Calculated properties

## Ge1 Hg2 Se4 (I-4)
r2SCAN meta-GGA results
volume: 27.2 Å³ per atom
experiment: volume 25.93 Å³/atom (diffraction)

## AlGeSe (R-3m)
r²SCAN+rVV10 results
volume: 24.2 Å³ per atom

## As1 Cu1 Ga2 Te2 (I-4m2)
r²SCAN+rVV10 results
volume: 25.4 Å³ per atom

## C3 Nb1 Ti5 (C2/m)
r²SCAN+rVV10 results
volume: 13.3 Å³ per atom

## nine-layer rhombohedral barium ruthenate
r2SCAN meta-GGA results
volume: 13.8 Å³ per atom
experiment: volume 13.78 Å³/atom (diffraction)

## As1 Ho5 S5 (C2/m)
r2SCAN meta-GGA results
volume: 23.1 Å³ per atom

## Ga1 O6 Sc3 (R-3)
r²SCANh results
volume: 11.3 Å³ per atom

## copper zinc silicon selenide (Cu2ZnSiSe4) (I-42m)
r²SCAN+rVV10 results
volume: 20.8 Å³ per atom

## Hg3 P8 (P-3m1)
r²SCAN+D4 results
volume: 26.0 Å³ per atom

## D019 Ti3Ga (P63/mmc)
r2SCAN meta-GGA results
volume: 16.2 Å³ per atom
experiment: volume 16.54 Å³/atom (diffraction)

## double perovskite Ba2ScSbO6
r²SCAN+U results
volume: 13.9 Å³ per atom

## Ga3 O7 V1 (R3m)
r2SCAN meta-GGA results
volume: 11.9 Å³ per atom

## Ag2 In2 Se1 Te3 (C2)
r²SCAN+rVV10 results
volume: 32.0 Å³ per atom

## ordered PdIn0.5Ga0.5 (P63/mmc)
r2SCAN meta-GGA results
volume: 17.1 Å³ per atom

## Ba2 Cd1 Se3 (Pnma)
r²SCAN+rVV10 results
volume: 31.0 Å³ per atom
experiment: volume 30.79 Å³/atom (diffraction)

## Be1 O4 Sr1 Zn2 (I-42m)
r2SCAN meta-GGA results
volume: 11.2 Å³ per atom

## Ca3MgO4 (Cmmm)
r2SCAN meta-GGA results
volume: 12.7 Å³ per atom

## ThFe5 (P6/mmm)
r2SCAN meta-GGA results
volume: 15.2 Å³ per atom
experiment: volume 15.34 Å³/atom (diffraction)

## Hf1 Ru1 (Fd-3m)
r2SCAN meta-GGA results
volume: 16.8 Å³ per atom
experiment: Hf1 Ru1 (Pm-3m): volume 16.77 Å³/atom (diffraction)

## MnPdO4 (Fdd2)
r2SCAN meta-GGA results
volume: 9.8 Å³ per atom

## HfMoSb4 (Cm)
HSE06 hybrid DFT results
volume: 22.7 Å³ per atom

## Hf7 O16 Sr2 (R-3)
r²SCAN0 results
volume: 12.4 Å³ per atom

## C1 Se1 Ti3 (Cmcm)
r2SCAN meta-GGA results
volume: 13.8 Å³ per atom

## HfTa3C2 (P-3m1)
r2SCAN meta-GGA results
volume: 14.4 Å³ per atom